La(OH)₃·H₂O (space group Cm, monoclinic) / r2SCAN+D4 / volume 9.6 Å³/atom
PbHfF₇ (space group P1, triclinic) / r2SCAN meta-GGA / formation energy -3.24 eV/atom
NaBaPO₄ (space group P3̄m1, trigonal) / HSE06 hybrid DFT / formation energy -2.68 eV/atom
KIO4 (space group I41/a) / r2SCAN meta-GGA / volume 17.2 Å³/atom; vs experiment: volume 17.49 Å³/atom (diffraction)